According to GGA-PBEsol, scandium on the zirconium site in cubic Laves phase ZrNi<sub>2</sub> (12.5% Sc-doped) has a density of states within about 0.4 eV of the Fermi level of 0.957 states/eV per atom. At the r²SCAN+D3(BJ) level, a hcp elemental sodium(0001) slab (6.2 Å thick film) shows a surface energy of 0.26 J/m². Measurements on Na (Im-3m) find a mean surface energy of 0.28 J/m². According to GGA-PBEsol, an orthorhombic platinum monosilicide(010) slab (7.2 Å thick film) has a work function of 4.94 eV. In the lab, PtSi (Pnma) shows a work function of 5.4 eV (approximate mid-value of reported values). At the r²SCAN level, a neutral sulfur monovacancy in a sheet of ordered GaSe<sub>0.75</sub>S<sub>0.25</sub> (32-atom supercell) (remark: doubtful) shows an electron affinity of 4.57 eV. According to GGA-PBEsol, a neutral nickel monovacancy in CoNiSi<sub>4</sub> (space group No. 123) (referenced to the elemental phases, 24 atoms per supercell, biaxial ε<sub>∥</sub> = -2% in (001)) has a defect formation energy of 2.74 eV. At the PET-MAD-S 1.6+D3(BJ) (machine-learned potential) level, dibismuth tritelluride (Bi<sub>2</sub>Te<sub>3</sub>) (space group No. 166) shows an energy of formation of -0.29 eV per atom. Experiment gives it a formation enthalpy of -0.163 eV/atom (hexagonal, 298 K). According to MACE-MPA-0 (machine-learned potential), NbSi2C3 (space group P3m1) has an elastic constant C44 of 84.21 GPa, a Poisson's ratio (Hill average) of 0.279, a longitudinal speed of sound in a polycrystal of 8.411 km/s, a transverse speed of sound in a polycrystal of 4.655 km/s and an elastic Debye temperature of 677.2 K. According to GGA-PBE, Fe<sub>2</sub>Co<sub>3</sub> (space group No. 139) has a volume of 11.4 Å³ per atom. According to GGA-PBE, an ordered Ta<sub>0.5</sub>Nb<sub>0.5</sub>As<sub>0.5</sub>P<sub>0.5</sub>(010) slab (space group No. 44) (6.8 Å thick film) has a surface energy of 2.39 J/m². At the GGA-PBE level, indium on the silicon site (site 2 of 2) in 4H-carborundum (1 out of 16) shows a substitution energy of 4.43 eV. According to GGA-PBE, a two-dimensional (2D) nanosheet of HfZrSeO<sub>5</sub> has an energy of formation of -2.27 eV per atom. According to GGA-PBE, the (010) surface of GeSiO4 (space group Cmmm) (9.2 Å film) (remark: doubtful: it includes the strain energy of another functional's geometry) has a surface energy of 1.12 J/m². At the HSE06 level, ordered Zr<sub>0.5</sub>Ti<sub>0.5</sub>O<sub>2</sub> (space group No. 4) shows a computed smallest direct gap of 4.148 eV. Measurements on Zr0.5Ti0.5O2 (alloy, Pbcn) find a band gap of 3.65 eV (diffuse reflectance at room temperature). According to HSE06@PBE, a PbCdSSe(10-10) slab (space group No. 186) (7.1 Å thick film) has an ionization potential of 5.79 eV. According to PBE+D3(BJ), ordered BiBr<sub>0.5</sub>I<sub>2.5</sub> (space group No. 8) has a mean electron mass of 0.39 electron masses. At the MACE-MPA-0 (machine-learned potential) level, ordered Li<sub>2</sub>TiSi<sub>0.5</sub>Ge<sub>0.5</sub>O<sub>5</sub> (space group No. 115) shows a highest zone-centre vibration of the computed cell of 874.5 cm⁻¹.